First-principles data

At the PBE+D3(BJ) level, AlGa5N6 (space group P31m, no. 157) shows a calculated widest gap in the density of states around EF of 2.183 eV and a calculated electronic gap between occupied and empty levels of 2.183 eV. According to DFT (LDA), Bi_Te (next to 3 Mo) in ordered W0.5Mo0.5STe (space group P3m1, no. 156) (on 1 of 8 sublattice sites) has a calculated widest gap in the density of states around EF of 0.270 eV and a calculated electronic gap between occupied and empty levels of 0.000 eV. In experiments on unstrained LaZnPO (P4/nmm), the band gap is 1.5 eV (approximate). At the WC level, LaZnPO (space group P4/nmm) (under -2.4% of biaxial strain in the (001) plane (on the ordered crystal's own axes)) shows a calculated widest gap in the density of states around EF of 0.813 eV and a calculated electronic gap between occupied and empty levels of 0.813 eV. According to PBE0@PBE, C4CaMg (space group Cm, no. 8) has a calculated widest gap in the density of states around EF of 4.120 eV and a calculated electronic gap between occupied and empty levels of 4.120 eV. At the DFT (r2SCAN) level, AlN3Sc2 (space group I4/mmm, no. 139) shows a calculated widest gap in the density of states around EF of 0.696 eV and a calculated electronic gap between occupied and empty levels of 0.696 eV. Experimentally, Ga0.6Al0.4N (alloy, wurtzite, P63mc) has a band gap of 4.22 eV (film, 295 K, optical transmission). According to DFT (PBEsol), O_N (site 4 of 5) in ordered Ga0.6Al0.4N (space group Cm, no. 8) (with 6.67% oxygen) has a calculated widest gap in the density of states around EF of 2.225 eV and a calculated electronic gap between occupied and empty levels of 0.000 eV. According to HSE06@PBE, a neutral O vacancy (next to 1 Cd and 3 Zn) in MgCdZn2O4 (space group P3m1) (32-atom cell) has a calculated widest gap in the density of states around EF of 2.523 eV and a calculated electronic gap between occupied and empty levels of 2.523 eV. According to HSEsol, F_O (next to 3 Mg and 3 Zn) in ordered Mg0.75Zn0.25O (space group R-3m, no. 166) (on 1 of 16 sublattice sites) has a calculated widest gap in the density of states around EF of 3.811 eV and a calculated electronic gap between occupied and empty levels of 0.000 eV. According to hybrid DFT (HSE06), v_Li^0 in ordered Na0.25Li0.75H (space group Pm-3m, no. 221) (supercell of 32 atoms) (remark: doubtful: the moment doesn't fit the electron count, so bands are partly filled on this k-mesh) has a calculated widest gap in the density of states around EF of 4.244 eV, a calculated electronic gap between occupied and empty levels of 0.000 eV, a total spin magnetic moment of the cell of 0.750 μB and a max. atomic spin moment ms of 0.102 μB. According to HSEsol, K5Cl3Br2 (space group R-3m) has a calculated widest gap in the density of states around EF of 5.746 eV and a calculated electronic gap between occupied and empty levels of 5.746 eV. At the HSE06@PBE level, v_S^0 (site 3 of 3) in a sheet of ordered WSe0.25S1.75 (supercell of 36 atoms) shows a calculated widest gap in the density of states around EF of 1.975 eV and a calculated electronic gap between occupied and empty levels of 1.975 eV. At the DFT (PBE) level, Sb_Sn in CaF6Sn (space group R-3, no. 148) (on 1 of 4 sublattice sites) shows a calculated widest gap in the density of states around EF of 3.215 eV and a calculated electronic gap between occupied and empty levels of 0.061 eV. At the DFT (PBE) level, GeN2OSi (space group Cm, no. 8) shows a calculated widest gap in the density of states around EF of 3.645 eV and a calculated electronic gap between occupied and empty levels of 3.645 eV. At the DFT (PBE) level, AlAs2B (space group P-4m2, no. 115) shows a calculated widest gap in the density of states around EF of 0.623 eV and a calculated electronic gap between occupied and empty levels of 0.623 eV. At the HSE06@PBE level, zhangpeishanite (BaClF) shows a calculated widest gap in the density of states around EF of 6.821 eV and a calculated electronic gap between occupied and empty levels of 6.821 eV. According to DFT (r2SCAN), Ge substituting for P (site 1 of 2) in In4P3As (space group I-42m) (1 in 12) has a calculated widest gap in the density of states around EF of 0.414 eV and a calculated electronic gap between occupied and empty levels of 0.000 eV. At the HSE06@PBE level, v_O^0 (site 1 of 4) in AlCdInO4 (space group R3m, no. 160) (supercell of 28 atoms) shows a calculated widest gap in the density of states around EF of 1.970 eV and a calculated electronic gap between occupied and empty levels of 1.970 eV. According to HSE06@PBE, S_Se^0 in Li3PS2Se2 (space group Fmm2, no. 42) (supercell of 32 atoms) has a calculated widest gap in the density of states around EF of 3.291 eV and a calculated electronic gap between occupied and empty levels of 3.291 eV. As measured, O3SnZn (phase not stated) has a band gap of 3.5 eV (1e+20 carriers per cm³). At the DFT (LDA) level, v_Sn^0 in O3SnZn (space group R32, no. 155) (supercell of 40 atoms) shows a calculated widest gap in the density of states around EF of 1.461 eV and a calculated electronic gap between occupied and empty levels of 0.000 eV. According to hybrid DFT (HSE06), GaAl6P7 (space group Cm) has a calculated widest gap in the density of states around EF of 2.219 eV and a calculated electronic gap between occupied and empty levels of 2.219 eV. At the r2SCAN+rVV10 level, v_Sc^0 (site 2 of 3) in Ga2InN6Sc3 (space group Cm, no. 8) (supercell of 24 atoms) shows a calculated widest gap in the density of states around EF of 1.445 eV and a calculated electronic gap between occupied and empty levels of 0.000 eV. At the PBE0@PBE level, S_Ge^0 in CGeMgS (space group Pmm2, no. 25) (supercell of 32 atoms) shows a calculated widest gap in the density of states around EF of 1.827 eV and a calculated electronic gap between occupied and empty levels of 1.827 eV. According to DFT (PBE), Sn_In (site 3 of 3) in a sheet of ordered In0.75Ga0.25Se (with 8.33% tin) has a calculated widest gap in the density of states around EF of 1.492 eV and a calculated electronic gap between occupied and empty levels of 0.000 eV. As measured, undoped BaZr0.5Sn0.5O3 (alloy, Pm-3m) has a band gap of 4.2 eV (UV-vis diffuse reflectance at room temperature). According to DFT (LDA), a neutral O vacancy (next to 1 Sn and 1 Zr) in Ba2ZrSnO6 (space group P4/mmm) (30-atom cell) has a calculated widest gap in the density of states around EF of 1.449 eV and a calculated electronic gap between occupied and empty levels of 1.449 eV.